DFT results

When gamma-tellurium(IV) oxide is calculated with r2SCAN, the volume is 15.9 Å³/atom. When TeO2 (P212121) is measured, the volume is 15.23 Å³/atom (diffraction).
When Ca2SiS4 (calcium thiosilicate) [Pnma] is calculated with r2SCAN, the volume is 24.7 Å³/atom.
When BiSr4Se2I [I4/mmm] is calculated with HSEsol, the volume is 34.2 Å³/atom.
When Bi3NaO8 [Cmmm] is calculated with r2SCAN+rVV10, the volume is 13.5 Å³/atom.
We ran r2SCAN on Zr8In3N9 [R-3m] and found that its volume is 14.4 Å³/atom.
When AlFeHf [Cmcm] is calculated with r2SCAN, the volume is 15.7 Å³/atom.
When Zn2La2O5 [Ima2] is calculated with r2SCAN, the volume is 13.8 Å³/atom.
When AlIn2Mg4CuAgLiS10 [P2_1] is calculated with r2SCAN, the volume is 22.1 Å³/atom.